Task: estimate the PBE result for Al2TaZr3C2 (space group P3m1, trigonal).
Answer: density of states within about 0.4 eV of the Fermi energy 0.365 states/eV per atom

Q: What does PBE+D3(BJ) give for a Br_S center in TiHfS2Se2 (space group P-3m1, trigonal) (doped with 25% bromine)?
A: The length of lattice vector a is 3.567 Å, the unit-cell parameter c is 11.81 Å, the mean dopant–neighbour distance over the 3 closest atoms is 2.666 Å and the ΔV_atom/V_atom is 3.679 %.

Q: What does PBE give for Nb3TaO10 (space group Pm, monoclinic)?
A: The crystal density is 4.111 g/cm³, the average nearest-neighbor distance is 1.858 Å, the length of lattice vector a is 5.750 Å, the unit-cell edge length b is 3.594 Å, the unit-cell parameter c is 12.11 Å and the β (conventional cell) is 90.03 °.

Q: What does r2SCAN+D3(BJ) give for a two-dimensional crystal of Mo2S3Te (space group Cm, monoclinic) (1 ML)?
A: The calculated energy band gap is 1.50 eV.

Task: estimate the PET-OMat-S (machine-learned potential) result for InAlN2 (space group P-4m2, tetragonal).
Answer: atomic volume 13.1 Å3/atom

Task: estimate the PBEsol result for an O_N center (next to 3 Hf and 3 Ti) in TiZrHfN3 (space group P3m1, trigonal) (site fraction 1/12).
Answer: density of states within about 0.4 eV of the Fermi energy 0.359 states/eV per atom

In the lab, ZnMgO2 (alloy, P63mc) shows a band gap of 4.5 eV (film).
Task: estimate the HSE06 result for ZnMgO2 (space group P3m1, trigonal).
Answer: calculated maximum gap around the Fermi energy 3.238 eV and calculated HOMO-LUMO energy gap ΔEHL 3.238 eV

Task: estimate the MACE-MPA-0 (machine-learned potential) result for ZnCdMgO3 (space group P3m1, trigonal) (remark: without LO-TO splitting).
Answer: maximum zone-center phonon frequency (no LO-TO splitting) 517 1/cm

Q: What does PBEsol give for FeCo (space group P3m1, trigonal)?
A: The length of lattice vector a is 2.456 Å and the unit-cell parameter c is 12.15 Å.

Q: What does r2SCAN give for ScY3O6 (space group R3, rhombohedral)?
A: The calculated maximum gap around the Fermi energy is 5.122 eV and the calculated HOMO-LUMO energy gap ΔEHL is 5.122 eV.

Task: estimate the PBEsol result for the (001) facet of Fe (iron) (space group Fm-3m, cubic) (3.4 Å thick film) (remark: doubtful).
Answer: magnetic moment per atom 2.66 μB/atom

Task: estimate the HSE06@PBE result for the AlGaN2(11-20) surface (space group P3m1, trigonal) (9.4 Å thick film).
Answer: calculated energy band gap 3.72 eV

In experiments on SnSe2 (P-3m1), the volume is 25.64 Å³/atom (diffraction).
Task: estimate the PBE+D3(BJ) result for 4H-tin diselenide.
Answer: atomic volume 25.4 Å3/atom

Task: estimate the PBE result for the α-quartz germanium dioxide(0001) surface (5.8 Å thick film).
Answer: average nearest-neighbor distance 1.711 Å, film thickness t from the outermost nuclear positions 5.109 Å and separation of the closest pair of atoms 1.639 Å

Task: estimate the PBEsol result for the (010) surface of PtNiGeSi (space group P21/m) (7.1 Å film).
Answer: calculated energy band gap 0.00 eV

Q: What does PBEsol give for the (001) surface of Cu2S (space group P43212) (7.8 Å film)?
A: The IP is 4.70 eV.

Task: estimate the PBEsol result for the (11-20) facet of ZrN (zirconium nitride) (space group P63/mmc, hexagonal) (11.1 Å thick film).
Answer: surface energy γ 2.77 J m-2

Q: What does PBE give for Co2NbTi (space group P4/mmm, tetragonal)?
A: The density of states within about 0.4 eV of the Fermi energy is 1.112 states/eV per atom, the spin polarization near EF is 21.34 % and the maximum site-projected spin moment is 1.149 μ_B.

Q: What does PBEsol give for the Hg2P3Cl(001) surface (space group C2/c, monoclinic) (7.5 Å thick film)?
A: The electron affinity (EA) is 5.23 eV.

Q: What does PBE0@PBE give for a two-dimensional crystal of B2CSe?
A: The calculated energy band gap is 2.00 eV.

Task: estimate the PBEsol result for GaAlIn2S3Se (space group Pm, monoclinic).
Answer: direction-averaged optical dielectric constant 10.32 and directionally averaged long-wavelength refractive index 3.212

Q: What does PBE give for a neutral V_Sb center (site 1 of 3) in GaInPSb (space group P3m1, trigonal) (36 atoms per supercell) (remark: doubtful)?
A: The total spin magnetic moment of the cell is 0.296 μ_B and the maximum site-projected spin moment is 0.017 μ_B.

Q: What does r2SCAN give for a neutral V_Hf center in Hf3As2S3 (space group P-62m, hexagonal) (24 atoms per supercell)?
A: The average outward relaxation of the first-neighbor shell around the defect is 0.175 Å and the maximum host-atom displacement is 0.648 Å.

In experiments on Ge3N4 (phase not stated), the formation enthalpy is -61.9 kJ/mol (298 K).
Task: estimate the PBE+D3(BJ) result for β-germanium nitride (remark: doubtful: it includes the strain energy of another functional's geometry).
Answer: formation energy from the elements -0.04 eV atom⁻¹